Calculated properties

- ScHfMo4 in F-43m: DFT-PBEsol heat of formation -0.08 eV atom⁻¹
- Be5Cu in F-43m: DFT-PBEsol calculated Eg 0.00 eV
- LuAuO2 in P6_3/mmc: DD-r2SCANH+SOC calculated Eg 3.75 eV
- zincblende beryllium sulfide in F-43m, -1.5% (111) biaxial strain, out-of-plane dimension fixed: DD-RSH-CAM calculated Eg 4.49 eV [experiment: unstrained BeS (F-43m): band gap = 5.5 eV]
- inverse perovskite Ca3SnO, +1.5% (111) biaxial strain, out-of-plane dimension fixed: hybrid DFT (HSE06) (remark: without LO-TO splitting) highest-frequency Γ mode without LO–TO splitting 280 cm^-1
- RuCoGa2 in P4/mmm: DFT (r2SCAN) atomic volume 12.6 Å3/atom
- Zr2TiCo6Ge3 in Immm: PET-OMat-S (machine-learned potential) atomic volume 13.5 Å3/atom
- Cu2HgSnSe2Te2 in Fmm2, -0.5% uniaxial strain along [010]: v2-sregTM density of states within about 0.2 eV of the Fermi energy 0.086 states/eV per atom
- Hf2Nb2Cu in I4/mmm: HISS density of states within about 0.2 eV of the Fermi energy 0.709 states/eV per atom
- CsLiMnTe2 in I-4m2, +0.8% (001) biaxial strain: evGW0@r2SCAN (remark: not the ground state) calculated Eg 2.95 eV
- K2SrCd2S4 in C2/m: MACE-MPA-0 (machine-learned potential) wavenumber of the lowest-lying optical phonon at the Brillouin zone centre (negative if imaginary) 43.33 cm^-1
- barium monosilicide in Cmcm: DFT (r2SCAN) heat of formation -0.53 eV atom⁻¹ [experiment: formation enthalpy = -100.2 kJ/mol (powder, Knudsen effusion vapour pressures)]
- Pt5Zn in C2/m: MACE-MPA-0 (machine-learned potential) bulk modulus B0 229 GPa
- Ru5Cu3 in Amm2: MACE-MPA-0 (machine-learned potential) bulk modulus B0 224 GPa
- Hf2AgGa in Fm-3m: DFT (r2SCAN) ρ 11.83 g/cc, mean nearest-neighbour (NN) spacing 2.899 Å, unit-cell parameter a 6.696 Å, mean distance between the hafnium site and the 8 closest atoms 2.899 Å
- TaRe2S5Se in P3m1: rVV10 atomic volume 19.3 Å3/atom